Computed values

Q: What does PET-OMat-S (machine-learned potential) give for a silicon substitutional on gallium (Si_Ga) in cadmium gallium oxide spinel (1 in every 8 substituted)?
A: The substitution energy is -0.85 eV.

Task: estimate the r2SCAN result for Sc2InAlN4 [Cm].
Answer: formation energy -1.35 eV/atom

As measured, bulk SiO2 (P42/mnm) has an optical gap of 8.75 eV (single crystal, 290 K, optical absorption threshold).
Q: What does PBE+D4 give for the (001) surface of stishovite (SiO2) [P42/mnm] (6.7 Å film)?
A: The computed band gap is 2.33 eV.

Task: estimate the PBE result for orthorhombic TiRuSi [Pnma].
Answer: lattice constant a 6.101 Å, lattice constant b 3.957 Å and lattice constant c 7.242 Å

Q: What does PBEsol give for Au substituting for Zn (site 4 of 5) in 15R-ZnS [R3m] (20% Au) (remark: doubtful)?
A: The net spin moment of the cell is 0.143 μB and the largest spin moment on one atom is 0.052 μB.

Q: What does LDA give for the (10-10) surface of hexagonal-diamond germanium [P63/mmc] (13.9 Å film with H-terminated surfaces)?
A: The surface energy relative to the bulk and H2 molecules is 0.175 J/m².

Q: What does r2SCAN give for the (010) surface of IrCu2Al3 [Cmmm] (6.3 Å film) (remark: doubtful: it includes the strain energy of another functional's geometry)?
A: The surface energy is 1.36 J/m2.

Task: estimate the HSE06 result for an atomically thin sheet of monoclinic Zr2SnPtS8 [C2/m] (layer number N = 1).
Answer: computed band gap 1.75 eV

Task: estimate the PBEsol result for the (1 0 0) surface of bct elemental tin [I4/mmm] (7.9 Å thick film) (remark: doubtful).
Answer: density of states within about 0.4 eV of the Fermi level 0.704 states/eV per atom

Task: estimate the SevenNet-l3i5 (machine-learned potential) result for a neutral tellurium vacancy (V_Te) (next to 3 Sc) in a sheet of ScSbSeTe2 (35-atom supercell, referenced to the pure elements).
Answer: formation energy 1.07 eV

Task: estimate the PBEsol result for layered LiCoO2 [R-3m] (under +2% of biaxial strain in the (0001) plane).
Answer: computed widest gap near the Fermi level 0.838 eV and computed gap between filled and empty levels 0.838 eV

Q: What does HSE06 give for BaSrZr2O6 [Amm2]?
A: The computed band gap is 4.83 eV.

Task: estimate the PBEsol result for As substituting for S in a sheet of TaSSe (1 in 12).
Answer: work function 4.91 eV

Task: estimate the PBE result for a mercury substitutional on gallium (Hg_Ga) in trigonal ScInGaN3 [P3m1] (1 in every 4 substituted).
Answer: lattice constant a 3.464 Å, lattice constant c 8.426 Å, mean distance from the doped site to its 4 nearest neighbours 2.296 Å and change in volume per atom 2.999 %

Task: estimate the LDA result for orthorhombic InAl4As4Sb [Imm2].
Answer: lattice constant a 4.106 Å, lattice constant b 4.106 Å, lattice constant c 29.01 Å, density 4.375 g/cm³, mean distance to the nearest neighbour 2.487 Å and shortest distance between two atoms 2.453 Å

Q: What does PBE give for tetragonal Pb2ZrTiO6 (lead zirconate titanate 50/50) [I4mm] (remark: doubtful: it includes the strain energy of another functional's geometry)?
A: The formation energy is -2.37 eV/atom.

Task: estimate the PBE result for the (10-10) surface of w-BN [P63mc] (8.8 Å film) (remark: doubtful: it includes the strain energy of another functional's geometry).
Answer: surface energy 1.96 J/m2

Task: estimate the PBE+D3(BJ) result for a sheet of MoCrO5S [Pm] (2 layers) (remark: doubtful).
Answer: mean distance to the nearest neighbour 1.720 Å, height between the outermost atoms 9.487 Å and mean spacing of the layers 5.172 Å

Q: What does PBE+D3(BJ) give for monoclinic HfZrS4 [P2/m]?
A: The lattice constant a is 5.737 Å, the lattice constant b is 3.615 Å, the lattice constant c is 6.263 Å, the density is 5.087 g/cm³, the mean distance to the nearest neighbour is 2.539 Å and the mean distance from Hf to its 6 nearest neighbours is 2.537 Å.

Measurements on LiAsO3 (R-3) find a volume of 9.48 Å³/atom (diffraction).
Q: What does SevenNet-l3i5 (machine-learned potential) give for ilmenite-type lithium metaarsenate?
A: The volume is 10.0 Å³/atom.

Q: What does PBE give for a neutral aluminum vacancy (V_Al) in trigonal MgAl2 [P-3m1] (27-atom simulation cell)?
A: The density of states within about 0.4 eV of the Fermi level is 0.382 states/eV per atom.

In the lab, bulk SnO2 (P42/mnm) shows a band gap of 3.59 eV.
Task: estimate the PBE result for the (1 0 0) surface of tetragonal rutile stannic oxide (4.8 Å thick film).
Answer: computed smallest direct gap 1.912 eV

Task: estimate the r2SCAN result for a calcium substitutional on yttrium (Ca_Y) in a sheet of YInSSe2 (doped with 25% calcium) (remark: doubtful).
Answer: work function 7.60 eV

Q: What does PBE give for the (010) surface of Ta2WCN2 [Amm2] (13.8 Å film)?
A: The surface energy is 3.20 J/m2.

Q: What does MACE-MPA-0+D3(BJ) (machine-learned potential) give for a zinc substitutional on indium (Zn_In) in trigonal InGa3Se4 [P3m1] (1 in every 4 substituted)?
A: The substitution energy is 0.24 eV.

Task: estimate the PBEsol result for Ti substituting for Nb in KNaTaNbO6 [Pmmm] (1 in 4).
Answer: substitution energy 1.39 eV

Task: estimate the LDA result for an arsenic substitutional on germanium (As_Ge) in cubic Ge3C5 [P-43m] (1 in every 24 substituted) (remark: doubtful: it includes the strain energy of another functional's geometry).
Answer: substitution energy 1.90 eV

Q: What does r2SCAN give for tetragonal Sr2TiRuO6 [P4/mmm]?
A: The density of states within about 0.4 eV of the Fermi level is 0.152 states/eV per atom, the spin polarisation near the Fermi level is -60.60 % and the largest spin moment on one atom is 1.448 μB.

Measurements on LiBr0.4Cl0.6 (alloy, Fm-3m) find a highest zone-centre phonon of 181 cm⁻¹ (film, 295 K, far-infrared transmission minimum).
Q: What does PET-MAD-S 1.6+D3(BJ) (machine-learned potential) give for rhombohedral Li5Cl3Br2 [R-3m] (remark: without LO-TO splitting)?
A: The highest zone-center phonon frequency is 394 cm-1.

Q: What does optB86b-vdW give for an atomically thin sheet of vulcanite copper(II) telluride [Pmmn] (2L)?
A: The work function is 4.70 eV.

Task: estimate the PBEsol result for tetragonal Ba2Mg [I4/mcm].
Answer: elastic constant C33 25.82 GPa and elastic constant C44 11.23 GPa

Task: estimate the MACE-MPA-0 (machine-learned potential) result for the (0 1 0) surface of monoclinic Hg3ZnSe2Te2 [Cm] (4.4 Å thick film).
Answer: surface energy 0.08 J/m2